Simulation summary

GGA-PBEsol run on tetragonal MgTiCo₆C₂ [P4/mmm, No. 123], +1% uniaxial strain along [100] finished: atomic volume = 10.3 Å³ per atom
r²SCAN+rVV10 run on Cd5Se2Te3 [I-4m2], at 4 GPa finished: atomic volume = 29.9 Å³ per atom
MACE-MPA-0 (machine-learned potential) run on orthorhombic Ce₂Al₂GeSi [Imm2, No. 44], -2% uniaxial strain along [001] finished: atomic volume = 21.6 Å³ per atom
GGA-PBEsol run on cubic InN [Pa3̄, No. 205] finished: atomic volume = 14.3 Å³ per atom; vs lab value: InN (P63mc): volume = 15.39 Å³/atom (diffraction)
LDA run on β-brass (ZnCu) finished: atomic volume = 11.8 Å³ per atom; vs lab value: volume = 12.77 Å³/atom (diffraction)
MEAM (force field) run on fcc Ca [Fm3̄m, No. 225], -2% uniaxial strain along [001] finished: atomic volume = 43.3 Å³ per atom; vs lab value: unstrained Ca (Fm-3m): volume = 43.93 Å³/atom (298 K, diffraction)
PET-MAD-S 1.6 (machine-learned potential) run on monoclinic ZrTiO₄ [Cm, No. 8] finished: atomic volume = 13.4 Å³ per atom
r²SCAN run on Nb4CN3 [P3m1] finished: atomic volume = 11.1 Å³ per atom
GFN1-xTB (tight binding) run on orthorhombic TaWMo₂S₈ [Pmm2, No. 25], +2.4% uniaxial strain along [100] finished: atomic volume = 17.4 Å³ per atom
MACE-MPA-0+D3(BJ) (machine-learned potential) run on Y3Si6N11 [P4bm], +2% uniaxial strain along [001] finished: atomic volume = 11.9 Å³ per atom
GGA-PBE run on rock-salt MgO finished: atomic volume = 9.6 Å³ per atom; vs lab value: volume = 9.34 Å³/atom (diffraction)
PBE+D3 run on orthorhombic In₂AlP₂Sb [Imm2, No. 44] finished: atomic volume = 26.9 Å³ per atom
r²SCAN run on trigonal GaAlBN₃ [P3m1, No. 156] finished: atomic volume = 9.3 Å³ per atom
SevenNet-l3i5 (machine-learned potential) run on rhombohedral NaAuC₂N₂ [R3̄, No. 148], at 2.5 GPa finished: atomic volume = 16.4 Å³ per atom
PBE+D3(BJ) run on InGa2Sb3 [Imm2], +1% biaxial strain in the (001) plane finished: atomic volume = 31.4 Å³ per atom
PET-OMat-S (machine-learned potential) run on hexagonal InMnO₃ [P6₃/mmc, No. 194], -2.4% biaxial strain in the (0001) plane (remark: not the ground state) finished: atomic volume = 11.9 Å³ per atom
GGA-PBEsol run on monoclinic InGa₂Al₃N₆ [Cm, No. 8] finished: atomic volume = 11.5 Å³ per atom
GGA-PBE run on rhombohedral SrPbTiSnO₆ [R3m, No. 160] finished: atomic volume = 13.2 Å³ per atom
GGA-PBEsol run on cubic Cs₂IBr [Fm3̄m, No. 225] finished: atomic volume = 42.4 Å³ per atom
GGA-PBEsol run on SbAlPAs [P3m1] finished: atomic volume = 26.7 Å³ per atom
PBE+D3 run on hexagonal Ba₃N [P6₃/mcm, No. 193], +0.5% uniaxial strain along [0001] finished: atomic volume = 44.9 Å³ per atom
r²SCAN run on orthorhombic MgSiN₂ [Pna2₁, No. 33] finished: atomic volume = 10.6 Å³ per atom
SevenNet-l3i5 (machine-learned potential) run on tetragonal BaCaRu₂O₆ [P4/mmm, No. 123] finished: atomic volume = 12.7 Å³ per atom
PET-OMAD-S (machine-learned potential) run on monoclinic HfZrO₄ [Pc, No. 7], +0.75% biaxial strain in the (100) plane finished: atomic volume = 11.6 Å³ per atom
MACE-MPA-0 (machine-learned potential) run on Bi2GaInO6 [P-6m2] finished: atomic volume = 14.7 Å³ per atom
GGA-PBE run on tetragonal MnCuCo₂Pt₂Ni₂ [P4/mmm, No. 123] finished: atomic volume = 12.7 Å³ per atom
GGA-PBEsol run on orthorhombic TiNbCo₄Al₂ [Pmm2, No. 25], -2% uniaxial strain along [001] finished: atomic volume = 12.5 Å³ per atom
LDA run on In3Se2S [Cm], +1% biaxial strain in the (100) plane finished: atomic volume = 27.5 Å³ per atom
GGA-PBEsol run on cubic perovskite BaRuO₃, at 2 GPa finished: atomic volume = 12.4 Å³ per atom; vs lab value: BaRuO3 (R-3m) at ambient pressure: volume = 13.78 Å³/atom (diffraction)
GGA-PBE run on Cu2CdSnTe4 [I-42m] finished: atomic volume = 31.2 Å³ per atom
r²SCAN run on orthorhombic Y₂AlN₃ [Immm, No. 71] finished: atomic volume = 12.7 Å³ per atom
GGA-PBE run on rhombohedral InGaS₃ [R3c, No. 161] finished: atomic volume = 20.8 Å³ per atom